First-principles data

crystal, symmetry, system, measured, method, remark, result
ScSi2TaO8, I-4m2, -1% uniaxial strain along [001], -, PBE, -, effective mass of electrons 1.87 m₀
H-lanthanum borate, P21/m, -, volume = 12.86 Å³/atom (diffraction), PBE, -, mean atomic volume 13.1 Å3/atom
WMoAsP, Pmm2, +4.5% uniaxial strain along [010], -, PBE, -, calculated band gap 0.00 eV
HfZrNb2O8, Pmm2, -, -, PBE+D3(BJ), -, mean atomic volume 10.8 Å3/atom
PbSi5Ge6, P3m1, +1% uniaxial strain along [0001], -, PBE, -, mean atomic volume 23.7 Å3/atom
cubic zirconium oxysulfide, -, -, volume = 15.40 Å³/atom (diffraction), PBE, -, mean atomic volume 15.8 Å3/atom
TiNbMo4, P2/m, -, -, PBEsol, -, density of states N(E) averaged over approximately E_F ± 0.2 eV 0.760 states/eV per atom
Mg3CdF8, Pmmm, -, -, LDA, -, calculated band gap 4.53 eV
Ga2AsSb, P3m1, -, -, PBEsol, -, enthalpy of formation -0.18 eV per atom
Ni9Al2Ge, P4/mmm, +1.5% biaxial strain in the (100) plane, -, PBEsol, -, magnetization M 0.12 Bohr magnetons per atom
marcasite iron ditelluride, -, -1% uniaxial strain along [010], -, PET-OMat-S (machine-learned potential), -, softest optical mode frequency at q = 0 (negative if unstable) 99.21 cm⁻¹
Ti2N2O, Cmc21, -, -, PBE, doubtful, m_h* (harmonic average over directions) 1.825 m₀
Ga2AlBN4, Pm, -3% biaxial strain in the (001) plane, -, PBEsol, -, cell length a 4.143 angstrom; length of lattice vector b 2.901 angstrom; cell length c 6.123 angstrom; ρ 5.263 g/cm3; average nearest-neighbour interatomic distance 1.731 angstrom; shortest N–neighbor distance in the first coordination shell 1.569 angstrom
TlGaTeSe, P4/mbm, -, -, r2SCAN, doubtful: it includes the strain energy of another functional's geometry, enthalpy of formation -0.55 eV per atom
TaNbP2, Pmm2, "-3% biaxial strain in the (001) plane, other dimensions held", -, PBEsol, doubtful, density of states N(E) averaged over approximately E_F ± 0.2 eV 0.105 states/eV per atom
Ag2Cu3InSn2, Pm, -2% biaxial strain in the (100) plane, -, r2SCAN, -, cell length a 5.486 angstrom; length of lattice vector b 4.108 angstrom; cell length c 6.335 angstrom; ρ 8.871 g/cm3; average nearest-neighbour interatomic distance 2.651 angstrom; shortest Cu–neighbor distance in the first coordination shell 2.493 angstrom
Mg3HfSn2O9, P4/mmm, -, -, HSE06@PBE, -, calculated direct band gap 2.679 eV
mercuric bromide (HgBr2), P42/nmc, -3% biaxial strain in the (001) plane, -, PET-MAD-S 1.6+D3(BJ) (machine-learned potential), -, energy relative to the unstrained structure 3.879 meV per atom; average in-plane stress (tensile positive) -0.587 GPa
InGaSe3, P63/mmc, -, -, MACE-MPA-0 (machine-learned potential), -, Hill shear modulus 10.19 GPa; VRH Young's modulus 28.75 GPa; single-crystal elastic constant C11 70.52 GPa; single-crystal elastic constant C12 65.67 GPa; single-crystal elastic constant C13 30.79 GPa; single-crystal elastic constant C33 90.37 GPa
In4GaAl3N8, P3m1, -, -, PET-OMAD-S (machine-learned potential), -, enthalpy of formation -0.54 eV per atom
GaH2F, P4/mmm, -, -, AM05, -, density of states N(E) averaged over approximately E_F ± 0.2 eV 0.062 states/eV per atom
iron(II) bromide (FeBr2), -, 2D sheet, -, r2SCAN, -, work function Φ 5.15 eV
Sn2AsBr, Amm2, -, -, LDA, -, mean atomic volume 26.0 Å3/atom
Cs2SnI6, Fm-3m, -2% uniaxial strain along [001], "unstrained Cs2SnI6 (Fm-3m): volume = 43.67 Å³/atom (293 K, diffraction)", LDA, -, mean atomic volume 40.3 Å3/atom